Calculated properties

GGA-PBE gives trigonal Ba$_{3}$Hf$_{2}$TiO$_{9}$ in P-3m1 (remark: doubtful: it includes the strain energy of another functional's geometry) a formation energy from the elements of -3.27 eV atom⁻¹.
SevenNet-l3i5 (machine-learned potential) gives monoclinic NbPtSe$_{2}$Te$_{2}$ in P2/m a formation energy from the elements of -0.45 eV atom⁻¹.
GGA-PBEsol predicts that hexagonal Nd$_{2}$NiSi$_{3}$ in P-6m2 has a formation energy from the elements of -0.72 eV atom⁻¹.
DFT-LDA predicts that orthorhombic zinc metasilicate in Pnma (remark: doubtful: it includes the strain energy of another functional's geometry) has a formation energy from the elements of -2.46 eV atom⁻¹. Experiment gives ZnSiO3 (phase not stated) a formation enthalpy of -1260 kJ/mol (298 K).
r2SCAN+rVV10 predicts that Sn2Ge3Si3 in Pm (remark: doubtful: it includes the strain energy of another functional's geometry) has a formation energy from the elements of 0.12 eV atom⁻¹.
optB86b-vdW predicts that PdCo in R-3m (remark: not the ground state; doubtful: it includes the strain energy of another functional's geometry) has a formation energy from the elements of 0.17 eV atom⁻¹.
r²SCAN predicts that tetragonal ordered Ba$_{0.5}$Sr$_{0.5}$HfO$_{3}$ in P4/mmm has a formation energy from the elements of -3.74 eV atom⁻¹.
GGA-PBEsol predicts that ferroelectric lithium metatantalate in R3c has a formation energy from the elements of -2.79 eV atom⁻¹. In the lab, it shows a formation enthalpy of -1416 kJ/mol (rhombohedral, powder, 298 K, oxide melt solution calorimetry with thermochemical cycle).
PW91 gives altaite (lead monotelluride) a formation energy from the elements of -0.42 eV atom⁻¹. When PbTe (Fm-3m) is measured, the formation enthalpy is -70.7 kJ/mol (298 K).
rev-vdW-DF2 predicts that monoclinic ZrNbMo$_{2}$N$_{4}$ in P2/m (remark: doubtful: it includes the strain energy of another functional's geometry) has a formation energy from the elements of -0.95 eV atom⁻¹.
PET-OMat-S (machine-learned potential) predicts that trigonal Pb$_{2}$CGe in P3m1 has a formation energy from the elements of 0.98 eV atom⁻¹.
optB86b-vdW gives rhombohedral ordered Sc$_{0.8}$In$_{0.2}$N in R-3m (remark: doubtful: it includes the strain energy of another functional's geometry) a formation energy from the elements of -1.68 eV atom⁻¹.
PBE+U gives monoclinic NiZnSi$_{2}$O$_{6}$ in C2/c a formation energy from the elements of -2.55 eV atom⁻¹.
GGA-PBEsol gives an ultrathin sheet of cadmium diiodide a formation energy from the elements of -0.77 eV atom⁻¹.
MACE-MPA-0 (machine-learned potential) predicts that orthorhombic HfNbN$_{2}$ in Pmmn has a formation energy from the elements of -1.46 eV atom⁻¹.
rev-vdW-DF2 predicts that GeSb2Se4 in I-4m2 has a formation energy from the elements of -0.17 eV atom⁻¹.
GGA-PBE predicts that hexagonal BiVTe$_{4}$ in P-6m2 (remark: doubtful: it includes the strain energy of another functional's geometry) has a formation energy from the elements of -0.04 eV atom⁻¹.
GGA-PBE predicts that cubic SrFeRu$_{2}$O$_{6}$ in Fm-3m (remark: doubtful) has a formation energy from the elements of -0.81 eV atom⁻¹.
MACE-MPA-0 (machine-learned potential) gives tetragonal Fe$_{12}$Pt$_{3}$Pd in I4/mmm a formation energy from the elements of -0.04 eV atom⁻¹.
GGA-PBE predicts that chalcopyrite zinc germanium diarsenide in I-42d has a formation energy from the elements of -0.17 eV atom⁻¹. In the lab, it shows a formation enthalpy of -73.2 kJ/mol.
GGA-PBE gives orthorhombic RuFe in Cmmm a formation energy from the elements of 0.26 eV atom⁻¹.
PET-OMat-S (machine-learned potential) gives cubic HfAl$_{2}$ in Fd-3m a formation energy from the elements of -0.44 eV atom⁻¹.
GGA-PBEsol gives Ni3SeO6 in R3 (remark: not the ground state) a formation energy from the elements of -0.67 eV atom⁻¹.
r2SCAN+rVV10 gives monoclinic CoPd$_{2}$NiGe$_{4}$ in Pm (remark: doubtful: it includes the strain energy of another functional's geometry) a formation energy from the elements of -0.28 eV atom⁻¹.